cubic caesium hexafluorosilicate (space group Fm-3m, No. 225), uniaxial [111] strain of +1%
functional: PET-MAD-S 1.6 (machine-learned potential)
V/N: 19.5 A^3/atom
measured: unstrained Cs2SiF6 (Fm-3m): volume = 19.52 Å³/atom (diffraction)

tetragonal GeSi3 (space group P-4m2, No. 115), -1% isotropic strain within the (100) plane
functional: GFN1-xTB (tight binding)
V/N: 22.3 A^3/atom

monoclinic WMo6CrN8 (tungsten molybdenum chromium nitride) (space group Pm, No. 6), -2% isotropic strain within the (001) plane
functional: LDA
V/N: 9.2 A^3/atom

trigonal Zn2SSe (space group P3m1, No. 156), -1.6% isotropic strain within the (0001) plane
functional: PBEsol
V/N: 20.3 A^3/atom

rock-salt lithium hydride, -2% isotropic strain within the (001) plane
functional: rev-vdW-DF2
V/N: 7.7 A^3/atom
measured: unstrained LiH (Fm-3m): volume = 8.45 Å³/atom (diffraction)

orthorhombic Au2PbPBi (space group Amm2, No. 38)
functional: PBE
V/N: 28.9 A^3/atom

HfZr3O8 (space group P-4m2), +0.8% biaxial strain in the (110) plane
functional: SevenNet-0 (machine-learned potential)
V/N: 11.8 A^3/atom

tetragonal copper dialuminide (space group I4/mmm, No. 139)
functional: PET-OMat-S (machine-learned potential)
V/N: 14.5 A^3/atom
measured: CuAl2 (I4/mcm): volume = 14.96 Å³/atom (diffraction)

tetragonal CsPtGe3 (cesium platinum germanide) (space group I4mm, No. 107)
functional: LDA
V/N: 21.6 A^3/atom

trigonal In3GaSe4 (indium gallium selenide) (space group P3m1, No. 156)
functional: LDA
V/N: 27.2 A^3/atom

orthorhombic W4Mo3 intermetallic (space group Fmmm, No. 69), -0.5% isotropic strain within the (001) plane
functional: LAK
V/N: 16.3 A^3/atom

AlB2-type yttrium disilicide
functional: vdW-DF-cx
V/N: 18.9 A^3/atom
measured: volume = 17.71 Å³/atom (diffraction)

tetragonal CuMnO2 (copper manganese oxide) (space group P4/mmm, No. 123), pressurized to 6 GPa
functional: PBE
V/N: 9.9 A^3/atom
measured: CuMnO2 (C2/m) at ambient pressure: volume = 11.38 Å³/atom (diffraction)

rhombohedral MgTi4O8 (magnesium titanium oxide) (space group R-3m, No. 166)
functional: GFN1-xTB (tight binding)
V/N: 9.9 A^3/atom

rhombohedral PbHgSeTe (space group R3m, No. 160), pressurized to 2 GPa
functional: PET-OMAD-S (machine-learned potential)
V/N: 26.7 A^3/atom

orthorhombic YScInN3 (yttrium scandium indium nitride) (space group Imm2, No. 44)
functional: PBEsol
V/N: 12.7 A^3/atom